Computed values

- silver copper antimonide AgCu$_5$Sb$_2$ (Amm2), (001)-plane biaxial strain: -2%: GGA-PBE mean atomic volume 16.1 Å^3/atom
- TiAlN2 (R3m): rev-vdW-DF2 mean atomic volume 11.4 Å^3/atom
- NaCl-type neodymium monoselenide: PBE+U mean atomic volume 26.7 Å^3/atom [experimental value: volume 25.40 Å³/atom (diffraction)]
- ordered Mg$_{0.5}$Zn$_{0.5}$O (Cm), uniaxial strain ∥ [001]: +1.5%: rigid-ion Morse (force field) mean atomic volume 11.9 Å^3/atom
- indium tungsten oxide InWO$_3$ (Pm$\bar{3}$m), initial symmetry R$\bar{3}$c: GGA-PBEsol mean atomic volume 12.4 Å^3/atom
- zirconium niobium nitride ZrNbN$_2$ (P4/mmm): GGA-PBE mean atomic volume 11.4 Å^3/atom
- antimony sulfide (Pnma), uniaxial strain ∥ [010]: +1.5%: r²SCAN+D3(BJ) mean atomic volume 24.7 Å^3/atom [experimental value: unstrained Sb2S3 (Pnma): volume 24.16 Å³/atom (diffraction)]
- BC2N (P2221), -1.6% biaxial strain in the (010) plane: GGA-PBEsol mean atomic volume 5.7 Å^3/atom
- Ta$_2$Se$_8$I (I422), (001)-plane biaxial strain: +1.6%: PET-OMat-S (machine-learned potential) mean atomic volume 29.3 Å^3/atom
- mercury thiogallate (P1): SevenNet-l3i5 (machine-learned potential) mean atomic volume 23.4 Å^3/atom [experimental value: HgGa2S4 (I-4): volume 22.21 Å³/atom (diffraction)]
- strontium lead titanium oxide Sr$_2$PbTi$_3$O$_9$ (P4/mmm), at a pressure of 4 GPa: PET-OMat-S (machine-learned potential) mean atomic volume 12.1 Å^3/atom
- NaLaZr2O6 (P4/mmm): PBE+U mean atomic volume 14.2 Å^3/atom
- ordered AlP$_{0.5}$Sb$_{0.5}$ (R3m): PW91 mean atomic volume 25.3 Å^3/atom
- Fe$_2$Co$_3$Ni$_3$ intermetallic (P4mm): PET-OMat-S (machine-learned potential) mean atomic volume 11.0 Å^3/atom
- ordered Cd$_{0.5}$Hg$_{0.5}$Se (P$\bar{4}$m2), at a pressure of 3 GPa: DFT-LDA mean atomic volume 26.3 Å^3/atom
- hafnium zirconium titanium nitride HfZr$_3$TiN$_5$ (Cm), uniaxial strain ∥ [001]: +1.2%: PET-MAD-S 1.6 (machine-learned potential) mean atomic volume 11.6 Å^3/atom